Task: estimate the revTPSS result for SnSi4Ge11 (space group Pm) (+2% equibiaxial strain in (010)).
Answer: calculated Eg 0.00 eV

Task: estimate the r²SCAN result for Ge2SSe3 (space group C2) (+2% biaxial strain in the (100) plane).
Answer: calculated Eg 2.11 eV

Q: What does GW (G0W0 from PBE) give for cubic perovskite cesium calcium fluoride (space group Pm-3m) (+3% equibiaxial strain in (001))?
A: The calculated Eg is 9.88 eV.

Q: What does r2SCAN+D3(BJ) give for NaZn2Ge2 (space group I4/mmm) (pressure: 0.5 GPa)?
A: The calculated Eg is 0.00 eV.

Q: What does LDA give for TiMoSeS (space group P3m1) (+1.5% [11-20] uniaxial strain)?
A: The calculated Eg is 0.00 eV.

Q: What does GW (G0W0 from PBE) give for HfSnS4 (space group P3m1)?
A: The calculated Eg is 2.01 eV.

Q: What does HSE06 give for Zn2NCl (space group P3m1) (+1% equibiaxial strain in (0001))?
A: The calculated Eg is 1.14 eV.
In the lab, unstrained Zn2NCl (Pna21) shows a band gap of 3.21 eV.

Task: estimate the LDA result for B1 yttrium nitride ((001) in-plane biaxial strain of +1.6%, no out-of-plane cell relaxation) (remark: doubtful: the gap is so narrow that the bands may be crossed or inverted).
Answer: calculated Eg 0.09 eV
Experiment gives unstrained YN (Fm-3m) a band gap of 1.5 eV.

Q: What does HSE06 give for Hg2PCl (space group P3m1)?
A: The calculated Eg is 0.00 eV.

Task: estimate the PBEsol result for titanium aluminide (space group Cmmm) (remark: doubtful: it relaxed to a cell whose proportions differ from the given one's by over 8%).
Answer: calculated Eg 0.00 eV
In the lab, TiAl (phase not stated) shows a band gap of 0 eV (metallic, no gap).

Task: estimate the PBEsol0 result for cubic cesium lead bromide.
Answer: calculated Eg 3.15 eV

Q: What does SCAN give for thallium tetrafluoroaluminate (space group I4/mcm)?
A: The calculated Eg is 4.63 eV.